Simulation summary

zircon-type ZrSiO₄ was studied in a learned potential, quasi-harmonic to first order, on a structure that the potential relaxed and DFT didn't, where its average linear thermal expansion coefficient at 300 K (machine-learning potential) equals 2.5 ppm/°C, its linear thermal expansivity α averaged over 300–1000 K with a machine-learned force field equals 3.6 ppm/°C, its average Grüneisen parameter at 300 K from a machine-learning potential equals 0.68, its constant-volume temperature derivative of pressure at 300 K from a machine-learned force field equals 1.70 MPa/K, its a-axis CTE at 300 K (MLIP) equals 1.7 ppm/°C and its linear thermal expansion coefficient along the b axis at 300 K from a machine-learned potential equals 1.7 ppm/°C. As measured, it has a linear thermal expansion coefficient of 4.1 10⁻⁶/K (zircon, 293 to 873 K, natural mineral sand), a Grüneisen parameter of 1.071 (zircon, 298 K) and a linear thermal expansion coefficient of 4 10⁻⁶/K (zircon, in the basal plane, 293 K). cubic spinel ZnIn₂O₄ was studied in a learned potential, quasi-harmonic to first order, on a structure that the potential relaxed and DFT didn't, where its average linear thermal expansion coefficient at 300 K (machine-learning potential) equals 5.8 ppm/°C, its linear thermal expansivity α averaged over 300–1000 K with a machine-learned force field equals 7.1 ppm/°C, its average Grüneisen parameter at 300 K from a machine-learning potential equals 1.07, its constant-volume temperature derivative of pressure at 300 K from a machine-learned force field equals 2.79 MPa/K, its a-axis CTE at 300 K (MLIP) equals 5.8 ppm/°C and its linear thermal expansion coefficient along the b axis at 300 K from a machine-learned potential equals 5.8 ppm/°C. Within a learned potential, quasi-harmonic to first order, on a structure that the potential relaxed and DFT didn't, cubic ordered Hf₀.₇₅Zr₀.₂₅N (Pm3̄m) is found to have an average linear thermal expansion coefficient at 300 K (machine-learning potential) of 6.1 ppm/°C, a linear thermal expansivity α averaged over 300–1000 K with a machine-learned force field of 7.2 ppm/°C, an average Grüneisen parameter at 300 K from a machine-learning potential of 1.82, a constant-volume temperature derivative of pressure at 300 K from a machine-learned force field of 5.09 MPa/K, an a-axis CTE at 300 K (MLIP) of 6.1 ppm/°C and a linear thermal expansion coefficient along the b axis at 300 K from a machine-learned potential of 6.1 ppm/°C. cubic Hf₄BN₃ (Pm3̄m) was studied in a learned potential, quasi-harmonic to first order, on a structure that the potential relaxed and DFT didn't, where its average linear thermal expansion coefficient at 300 K (machine-learning potential) equals 6.2 ppm/°C, its linear thermal expansivity α averaged over 300–1000 K with a machine-learned force field equals 7.2 ppm/°C, its average Grüneisen parameter at 300 K from a machine-learning potential equals 1.75, its constant-volume temperature derivative of pressure at 300 K from a machine-learned force field equals 4.64 MPa/K, its a-axis CTE at 300 K (MLIP) equals 6.2 ppm/°C and its linear thermal expansion coefficient along the b axis at 300 K from a machine-learned potential equals 6.2 ppm/°C. monoclinic CoTeO₄ (P2₁/c) was studied in a learned potential, quasi-harmonic to first order, on a structure that the potential relaxed and DFT didn't, where its average linear thermal expansion coefficient at 300 K (machine-learning potential) equals 5.8 ppm/°C, its linear thermal expansivity α averaged over 300–1000 K with a machine-learned force field equals 7.3 ppm/°C, its average Grüneisen parameter at 300 K from a machine-learning potential equals 1.03 and its constant-volume temperature derivative of pressure at 300 K from a machine-learned force field equals 2.82 MPa/K. Experiment gives CoTeO4 (P21/c) a linear thermal expansion coefficient of 11.36 10⁻⁶/K (along b, 298 K, synchrotron powder diffraction). orthorhombic Ba₂MnTe₃ (Pnma) was studied in a learned potential, quasi-harmonic to first order, on a structure that the potential relaxed and DFT didn't, where its average linear thermal expansion coefficient at 300 K (machine-learning potential) equals 15.8 ppm/°C, its average Grüneisen parameter at 300 K from a machine-learning potential equals 1.42, its constant-volume temperature derivative of pressure at 300 K from a machine-learned force field equals 1.59 MPa/K, its a-axis CTE at 300 K (MLIP) equals 18.4 ppm/°C, its linear thermal expansion coefficient along the b axis at 300 K from a machine-learned potential equals 13.6 ppm/°C and its coefficient of linear thermal expansion parallel to c at 300 K (machine learning force field) equals 15.2 ppm/°C.